Formula; Space group; lab value; Functional; Remark; Result
praseodymium indate; No. 62; -; HSE06; 4f levels left out; theoretical Eg (direct) 4.21 eV
luzonite Ga₃AlAs₄; No. 215; Ga0.75Al0.25As (alloy, F-43m): band gap 1.81 eV (film, 300 K, direct, reflectivity); GW (G₀W₀@r²SCAN); -; "theoretical Eg (direct) 1.82 eV; QP renormalization factor Z_VBM 0.78; Z factor at the conduction band edge 0.79; bandgap calculated with spin–orbit coupling (SOC) 1.72 eV; theoretical minimum direct band gap with spin-orbit coupling 1.72 eV"
Cs₂Sb; No. 62; -; HSE06; -; "theoretical Eg (direct) 0.98 eV; bandgap calculated with spin–orbit coupling (SOC) 0.81 eV; theoretical minimum direct band gap with spin-orbit coupling 0.86 eV"
RhSi₃P₂; No. 1; -; HSE06; -; "theoretical Eg (direct) 1.57 eV; bandgap calculated with spin–orbit coupling (SOC) 0.97 eV"
Ru₂HfSi; No. 225; -; r2SCAN; -; "theoretical Eg (direct) 0.43 eV; bandgap calculated with spin–orbit coupling (SOC) 0.29 eV"
Ga₂GeBr₈; No. 12; -; HSE06; -; "theoretical Eg (direct) 3.89 eV; bandgap calculated with spin–orbit coupling (SOC) 3.57 eV"
magnesium tungsten oxide; No. 13; band gap 4.06 eV (wolframite, direct, optical absorption), band gap 4.06 eV (wolframite, monoclinic); HSE06; -; "theoretical Eg (direct) 4.72 eV; bandgap calculated with spin–orbit coupling (SOC) 4.40 eV; theoretical minimum direct band gap with spin-orbit coupling 4.71 eV"